First-principles data

Formula; Symmetry; Case; Functional; Remark; Result; measured
Hf2ScB6; No. 191; -; PET-OMat-S (machine-learned potential); -; "single-crystal elastic constant C44 237.9 GPa; ν (Hill average) 0.109; longitudinal sound speed in the polycrystalline material 7.843 km/s; transverse acoustic velocity vT in polycrystalline form 5.196 km/s; Debye temperature from elastic constants 786.5 K"; -
RbAsSe3; No. 71; -; HLE16; doubtful; hole effective mass (harmonic mean over directions) 1.337 m0; -
lanthanum disulfide; No. 71; -; DFT-r2SCAN; -; static εr 14; -
InSrCsI6; No. 149; -; DFT-r2SCAN; -; formation energy per atom -1.5 eV per atom; -
BiAgSeS; P3m1; -; SevenNet-0 (machine-learned potential); without LO-TO splitting; highest optical phonon frequency at Γ 272 cm-1; -
magnesium telluride; No. 166; +2% [11-20] uniaxial strain, lateral dimensions fixed; rVV10; without LO-TO splitting; highest optical phonon frequency at Γ 237 cm-1; -
InZnCuBa; No. 160; -; SevenNet-0 (machine-learned potential); -; compression modulus 37 GPa; -
gallium monoxide; No. 44; +0.5% uniaxial deformation along [010]; DFT-PBEsol; -; static εr 8; -
MnO; P42/mmc; -; OFR2; not the ground state; volume per atom 11 Å3/atom; MnO (Fm-3m): volume = 10.99 Å³/atom (diffraction)
GaMo2TiC2; No. 194; -; r2SCAN+SOC; -; D(E) averaged from about 0.4 eV below to about 0.4 eV above EF 0.421 states/eV per atom; -
IrLaAs2; No. 166; -; DFT-PBEsol; -; lowest zone-center optical phonon frequency (negative if imaginary) 101.8 cm-1; -
Al4InSb5; No. 160; -; DFT-PBEsol; -; volume per atom 30 Å3/atom; -
ScNi; No. 63; -; AM05; -; "D(E) averaged from about 0.2 eV below to about 0.2 eV above EF 0.753 states/eV per atom; Fermi-surface average of vF 3.315 10⁵ m/s"; -
ZrSc2CaO6; No. 146; -; HSE06+BSE; -; "exciton binding energy (lowest direct state) 0.909 eV; energy of the first bright exciton 5.251 eV; BSE refractive index at 589 nm 2.138"; -
Ti3Ru; Immm; -; DFT (LDA); -; "D(E) averaged from about 0.2 eV below to about 0.2 eV above EF 1.139 states/eV per atom; Fermi-surface average of vF 2.615 10⁵ m/s"; -
HfLu2O5; No. 15; fixed Lu2TiO5 cell; DFT-r2SCAN; -; lowest zone-center optical phonon frequency (negative if imaginary) 61.19 cm-1; -
FePt; Fddd; -; PBEsol+SOC; -; computed band-gap energy 0.0 eV; FePt (P4/mmm): band gap = 0 eV (metallic, no gap)
AgMgSbO4; I-4; -; DFT-PBEsol; -; compression modulus 53 GPa; -
BaNiF6; R-3; -; evGW0@r2SCAN; -; computed band-gap energy 6.1 eV; -
TiSi4C5; P3m1; -; PET-MAD-S 1.6 (machine-learned potential); -; formation energy per atom -0.3 eV per atom; -
Al2AuNaSe4; No. 82; -; DFT-PBEsol; -; electron effective mass m* 0.14 m0; -
MoScN3; No. 63; -; PET-OMAD-S (machine-learned potential); -; volume per atom 12 Å3/atom; -
W2InSi3; P4mm; -; DFT-PBEsol; -; computed band-gap energy 0.0 eV; -
CuRu4Nb3; No. 139; -; DFT-HSE06; -; "D(E) averaged from about 0.2 eV below to about 0.2 eV above EF 0.182 states/eV per atom; GH 124.1 GPa; VRH Young's modulus 320.4 GPa; single-crystal elastic constant C11 434.5 GPa; single-crystal elastic constant C12 167.7 GPa; single-crystal elastic constant C13 172.4 GPa"; -